When Sr₂ZrAlO₆ (space group Fm3̄m, no. 225) is calculated with PET-OMAD-S (machine-learned potential), the G_VRH is 76.06 GPa, the Young's modulus (Voigt–Reuss–Hill average) is 196.4 GPa, the second-order elastic constant C11 is 286.1 GPa, the second-order elastic constant C12 is 91.66 GPa, the second-order elastic constant C44 is 64.50 GPa and the polycrystalline Poisson's ratio ν (Hill average) is 0.291.
We ran HSE06 on Mn₂RhIn (space group F4̄3m, no. 216) (constrained to the Mn₂CoIn lattice) and found that its calculated band gap Eg is 0.00 eV.
We ran r2SCAN+D3(BJ)-ATM on NaSbTi₂O₆ (space group C2/m, no. 12) and found that its atomic volume is 14.5 Å3/atom.
We ran HSE06 on TiBiSe₂ (space group P6̄m2, no. 187) and found that its net magnetization is 0.23 Bohr magnetons per atom.
We ran mTASK on YIn₃N₄ (space group P4̄3m, no. 215) and found that its calculated band gap Eg is 1.62 eV.
We ran HSE06 on Mg₂Hg₅S₇ (space group R3m, no. 160) (remark: without LO-TO splitting) and found that its highest optical phonon frequency at Γ is 381 cm-1.
When Mg₅ZnO₆ (space group P6̄m2, no. 187) is calculated with r2SCAN, the cell parameter a is 3.477 Å, the unit-cell parameter c is 12.62 Å, the ρ is 3.556 g/cc, the avg. NN distance rNN is 2.008 Å, the min. O–1NN distance is 2.008 Å and the maximum first-shell bond length around oxygen is 2.142 Å.
We ran r2SCAN on YPtNi (space group Imma, no. 74) and found that its atomic volume is 16.8 Å3/atom.
When BeZnTe₂ (space group P3m1, no. 156) is calculated with PBEsol, the calculated minimum direct energy gap is 1.827 eV.
We ran r2SCAN on sodium dihydrogen phosphide (NaPH₂) (space group Imm2, no. 44) and found that its atomic volume is 15.3 Å3/atom.
When A15 V₃Sn (space group Pm3̄n, no. 223) is calculated with TM, the atomic volume is 14.9 Å3/atom. In the lab, it shows a volume of 15.23 Å³/atom (diffraction).
When SrZnSi₃ (space group I4mm, no. 107) is calculated with OFR2, the electronic density of states near the Fermi level (within about 0.2 eV) is 0.292 states/eV per atom.